DFT results

compound & space group & system & method & remark & result & lab value \\
\hline
PbSi$_2$C$_2$Sn & Imm2 & - & DFT-PBE & - & formation energy 0.34 eV per atom & - \\
MoWS$_3$Te & P3m1 & -1.5% biaxial strain in the (0001) plane & PBE+D3(BJ) & - & strain normal to the (0001) plane 0.542 % & - \\
silica (SiO$_2$) & I4$_1$/amd & - & DFT (LDA) & doubtful: it includes the strain energy of another functional's geometry & energy relative to the P6222 structure -15.02 meV/atom & - \\
Ni$_3$Pd$_3$CoMn & P$\bar{4}$m2 & - & SevenNet-l3i5 (machine-learned potential) & - & bulk modulus 178 GPa & - \\
Co$_6$TaTi & P4/mmm & - & PET-OMat-S (machine-learned potential) & without LO-TO splitting & highest zone-center phonon 272 cm⁻¹ & - \\
rhombohedral ordered InGa$_{0.5}$Al$_{0.5}$S$_3$ & R3 & - & MACE-MPA-0 (machine-learned potential) & - & bulk modulus 71 GPa & - \\
Ni$_3$PdSi$_4$ & Pm & -1.5% biaxial strain in the (001) plane & DFT-PBEsol & - & longest distance from Ni to its first shell of neighbours 2.750 Å; strain normal to the (001) plane 1.504 % & - \\
Al$_2$Sc$_3$B$_3$N$_8$ & Pmm2 & on the lattice of Ga3Al2B3N8 & PBE+D3(BJ) & - & mean distance to the nearest neighbour 1.615 Å; mean distance from the Sc site to its 3 nearest neighbours 1.903 Å & - \\
L12 CrPt3 & Pm-3m & - & DFT (LDA) & - & magnetic moment 0.64 μB per atom & saturation moment per atom 0.63 μB (spontaneous magnetization) \\
NiCoBa$_2$Se$_4$ & P4mm & - & SevenNet-l3i5 (machine-learned potential) & - & lowest optical phonon at the zone centre (negative if imaginary) 28.97 cm⁻¹ & - \\
CdMg$_4$S$_5$ & I$\bar{4}$m2 & - & DFT-HSE06 & - & computed band gap 3.83 eV & - \\
Li2Pb & Fm-3m & - & revPBE+D3(BJ) & doubtful & density of states within about 0.2 eV of the Fermi level 0.597 states/eV per atom & - \\